[r2SCAN meta-GGA] tetragonal Pb₂AlZr₅ (I4/mcm), (2 1 1) slab: workfunction = 3.39 eV
[r2SCAN meta-GGA] bcc iron, (1 1 1) slab: workfunction = 3.77 eV [expt.: work function 4.81 eV ((111) face)]
[r2SCAN+rVV10] PdGe2 (Pnnm), (011) surface: workfunction = 4.62 eV
[r2SCAN meta-GGA] HfZr4N (C2/c), (001) surface: workfunction = 3.17 eV
[GGA-PBEsol] orthorhombic Ga₄CoSr (Pmma), (1 0 2) slab, treated as non-magnetic: workfunction = 3.63 eV
[r2SCAN meta-GGA] Ti7Al6 (R-3m), (10-14) surface: workfunction = 3.86 eV
[r2SCAN meta-GGA] hexagonal Zr₃N (P6₃22), (202̄1) slab: workfunction = 3.05 eV
[r2SCAN meta-GGA] orthorhombic Pd₂MgCa₂ (Immm), (0 1 1) slab: workfunction = 2.95 eV
[r2SCAN meta-GGA] Y4GeSe3 (I4/mmm), (100) surface: workfunction = 2.77 eV
[r2SCAN meta-GGA] Gd2RhIr (Fm-3m), (331) surface: workfunction = 3.32 eV
[GGA-PBEsol] A15 IrMo₃, (2 2 1) slab: workfunction = 4.43 eV
[r2SCAN meta-GGA] tetragonal PtFeZr₄ (I422), (3 3 2) slab: workfunction = 3.87 eV
[r2SCAN+rVV10] cubic BiHgLi₂ (Fm3̄m), (1 1 1) slab: workfunction = 3.91 eV
[r2SCAN meta-GGA] Zr2Pd3Cd (P4/mmm), (103) surface: workfunction = 3.93 eV
[r2SCAN meta-GGA] MgNi2Sb (Fm-3m), (110) surface, no spin: workfunction = 4.11 eV
[r2SCAN meta-GGA] trigonal AlCo₂ (P3̄m1), (101̄0) slab: workfunction = 4.40 eV
[r2SCAN meta-GGA] rhombohedral Ir₃VHf₂ (R3̄m), (011̄5) slab: workfunction = 4.26 eV
[r2SCAN meta-GGA] rhombohedral Pr₄N₃ (R3̄m), (011̄5) slab: workfunction = 2.63 eV
[r2SCAN meta-GGA] monoclinic NbTi₄C₄ (C2/m), (3 1 2̄) slab: workfunction = 3.80 eV
[r2SCAN meta-GGA] A15 OsMo₃, (2 1 1) slab: workfunction = 4.41 eV
[r2SCAN meta-GGA] rhombohedral Al₃MnTa₂ (R3̄m), (022̄1) slab: workfunction = 4.22 eV
[r2SCAN meta-GGA] V5InC2 (Immm), (015) surface: workfunction = 4.03 eV
[r2SCAN meta-GGA] orthorhombic In₆Ni₃La (Pmmn), (0 1 3) slab, treated as non-magnetic: workfunction = 4.02 eV
[r2SCAN meta-GGA] Hf2SnC MAX phase (P63/mmc), (10-10) surface: workfunction = 3.75 eV